According to PBEsol, the (11-20) facet of rhombohedral ZrTiC (zirconium titanium carbide) (space group R3m) (t_film = 6.4 Å) has a mean distance to the nearest neighbour of 2.079 Å, a distance between the film's outermost nuclei of 4.950 Å and a shortest distance between two atoms of 1.995 Å.

According to PBE, tetragonal Mn-Sn compound MnSn2(101) surface (space group I4/mcm) (t_film = 4.1 Å) has a density of states within about 0.2 eV of the Fermi level of 0.701 states/eV per atom, a spin polarisation near the Fermi level of -26.69 % and a largest spin moment on one atom of 3.441 μB.

At the PET-OMat-S (machine-learned potential) level, the (11-20) surface of Li2ClI (space group R-3m) (4.0 Å film) shows a surface energy of 0.06 J/m2.

According to r²SCAN, the (010) facet of monoclinic GaAlSb2 (gallium aluminum antimonide) (space group Cm) (t_film = 5.6 Å) (remark: doubtful) has a density of states within about 0.2 eV of the Fermi level of 0.331 states/eV per atom.

According to PBEsol, the (100) facet of orthorhombic Zn2CdS3 (zinc cadmium sulfide) (space group Cmc21) (t_film = 17.8 Å) has an ionization energy of 6.23 eV.

According to PBE+D3(BJ), a nanosheet of monoclinic HfVSe4 (hafnium vanadium selenide) (space group P2/m) (2 layers thick) has a cleavage energy of 0.54 J/m2.

According to PBEsol, Zn substituting for Ga in a sheet of GaAlTe2 (under -0.8% of biaxial strain in its plane, 1 in 9) has a lattice constant a of 4.014 Å, a height between the outermost atoms of 5.159 Å, a mean distance from the doped site to its 4 nearest neighbours of 2.561 Å and a change in area per atom of 0.000 %.

According to LAK, monoclinic Al4As2PSb (space group Cm) (remark: doubtful: it includes the strain energy of another functional's geometry) has an energy of mixing from Al4As3Sb and Al4P3Sb in the Cm structure of 7.480 meV/atom.

According to r2SCAN+D3(BJ), a neutral Ti-on-Sn antisite (next to 6 S) in TiSnS3Se (space group P3m1) (36-atom cell) has a net spin moment of the cell of 0.087 μB and a largest spin moment on one atom of 0.051 μB.

At the r2SCAN+rVV10 level, a neutral O-site vacancy (VO) in 2H-AgCoO2 (32-site supercell, all Δμ = 0 relative to the elemental phases) shows a formation energy of 3.85 eV.

At the PBE+D3(BJ) level, a nanosheet of monoclinic S3Sb4Se3 (space group P2/m) (3 layers thick) shows a computed band gap of 0.24 eV. Experimentally, S3Sb4Se3 (alloy, Pnma) has a band gap of 1.33 eV (nanostructure, optical absorption).

At the PBEsol level, cubic DyNiSb (dysprosium nickel antimonide) (space group F-43m) shows a density of states within about 0.2 eV of the Fermi level of 2.881 states/eV per atom, a mean Fermi velocity of 0.372 10⁵ m/s, a spin polarisation near the Fermi level of -96.33 % and a largest spin moment on one atom of 4.798 μB.

According to SevenNet-0 (machine-learned potential), a P atom occupying an O lattice site (PO) (next to 1 Ir and 2 Pt) in tetragonal IrPtO4 (iridium platinum oxide) (space group P-421m) (1 out of 16) has a substitution energy of 3.22 eV.

According to LDA, the (001) surface of Ni3Sn2Sb2 (space group C2/m) (15.3 Å film) has a density of states within about 0.2 eV of the Fermi level of 0.501 states/eV per atom.

According to HSEsol, B1 SrTe(110) surface (t_film = 7.0 Å) has an ionization energy of 4.27 eV.

According to LAK, a neutral Zn-site vacancy (VZn) in trigonal Mg2ZnO3 (magnesium zinc oxide) (space group P-3m1) (24-atom supercell under +3% (0001) biaxial strain ({111} of the parent cubic lattice), pure-element chemical potentials) (remark: doubtful: it includes the strain energy of another functional's geometry) has a formation energy of 5.81 eV.